Within MACE-MPA-0 (machine-learned potential), tetragonal HfSn3O8 (#115) is found to have a V/N of 11.6 Å³/atom.

TaNb3P4 (C2) was studied in DFT-PBEsol, where its V/N equals 15.5 Å³/atom.

Na2Ti7Mn2O19 (C2/m) was studied in PBE+U, where its V/N equals 11.7 Å³/atom.

rhombohedral CaZnPI (#160) was studied in PET-MAD-S 1.6 (machine-learned potential), where its V/N equals 26.6 Å³/atom.

3R-WS2 (#160) (under biaxial strain of -4.5% in the (0001) plane) was studied in GFN1-xTB (tight binding), where its V/N equals 15.7 Å³/atom. When unstrained WS2 (R3m) is measured, the volume is 17.74 Å³/atom (diffraction).

C49 TiSi2 (#63) (under biaxial strain of +1.5% in the (001) plane) was studied in PET-OMat-S (machine-learned potential), where its V/N equals 14.7 Å³/atom. Experiment gives unstrained TiSi2 (Fddd) a volume of 14.14 Å³/atom (diffraction).

Within BKS (force field), rutile-type SiO2 (under uniaxial strain of -1.5% in the [100] direction) is found to have a V/N of 7.6 Å³/atom. When unstrained SiO2 (P42/mnm) is measured, the volume is 7.77 Å³/atom (diffraction).

Within SevenNet-0 (machine-learned potential), InScGaAlSe6 (R3) is found to have a V/N of 23.6 Å³/atom.

Within DFT-r2SCAN, L12 Cu3Pt is found to have a V/N of 12.6 Å³/atom.

WMoS4 (P-6m2) was studied in PET-OMAD-S+D3(BJ) (machine-learned potential), where its V/N equals 16.4 Å³/atom.

Within PET-OMat-S (machine-learned potential), hexagonal Ni2Ge (#194) (under an applied pressure of 5 GPa) is found to have a V/N of 11.5 Å³/atom.

Within WC, fcc Cu is found to have a V/N of 11.2 Å³/atom. As measured, Cu (Fm-3m) has a volume of 11.81 Å³/atom (diffraction).

Within DFT-PBEsol, trigonal SnTa4C3Ge2 (#156) is found to have a V/N of 16.8 Å³/atom.

Within DFT-r2SCAN, NbTi3Si4 (Pmmm) is found to have a V/N of 14.8 Å³/atom.

Within DFT-PBEsol, TiIrPd2Si4 (Pm) is found to have a V/N of 14.1 Å³/atom.

Within DFT-PBEsol, rock-salt TiN (Fm-3m) (+1% biaxial strain in the (110) plane) is found to have a V/N of 9.4 Å³/atom. As measured, unstrained TiN (Fm-3m) has a volume of 9.49 Å³/atom (diffraction).

Within PW91, hcp Pd is found to have a V/N of 15.4 Å³/atom. In experiments on Pd (Fm-3m), the volume is 14.71 Å³/atom (diffraction).

Pd5AuSn2 (Amm2) was studied in DFT-PBEsol, where its V/N equals 16.1 Å³/atom.

CuNi2O4 (Fd-3m) was studied in DFT-PBEsol, where its V/N equals 9.5 Å³/atom.

Within PET-OMat-S (machine-learned potential), wurtzite LiCl (under uniaxial strain of -0.8% in the [0001] direction) is found to have a V/N of 20.8 Å³/atom. Experimentally, unstrained LiCl (Fm-3m) has a volume of 17.00 Å³/atom (diffraction).

Within PET-MAD-S 1.6 (machine-learned potential), monoclinic In2BPSb2 (#12) is found to have a V/N of 23.5 Å³/atom.

Within MACE-MPA-0 (machine-learned potential), cubic Ti4GeC3 (#215) is found to have a V/N of 15.2 Å³/atom.

Within PBE+D3(BJ), monoclinic Sn4S7Se (#8) (under biaxial strain of -3% in the (100) plane) is found to have a V/N of 22.1 Å³/atom.

rhombohedral GaAlO3 (#155) was studied in PET-OMAD-S (machine-learned potential), where its V/N equals 9.1 Å³/atom.

Within DFT-PBEsol, rhombohedral NaLiNb2O6 (#146) is found to have a V/N of 11.3 Å³/atom.

trigonal Mg2ZnO3 (#164) (under uniaxial strain of +0.8% in the [0001] direction) was studied in DFT-PBEsol, where its V/N equals 9.5 Å³/atom.

rhombohedral NaBiS2 (#166) was studied in SevenNet-l3i5 (machine-learned potential), where its V/N equals 24.4 Å³/atom.

Within DFT-PBE, CoAl3 (Pm-3m) (-1.5% uniaxial strain along [111]) is found to have a V/N of 13.6 Å³/atom.

MgCdSn2Se4 (Cmmm) (+0.8% uniaxial strain along [001]) was studied in DFT-PBE, where its V/N equals 25.2 Å³/atom.

orthorhombic CdHgSeTe (#25) (under biaxial strain of -3% in the (001) plane) was studied in Stillinger-Weber (force field), where its V/N equals 29.9 Å³/atom.

Within GFN1-xTB (tight binding), hexagonal Ge2SiC (#187) (under an applied pressure of 2 GPa) (remark: doubtful: it relaxed to a cell whose proportions differ from the given one's by over 8%) is found to have a V/N of 21.4 Å³/atom.

Within DFT-PBE, tetragonal Cu2NF (#115) (under biaxial strain of -0.8% in the (001) plane) is found to have a V/N of 12.0 Å³/atom.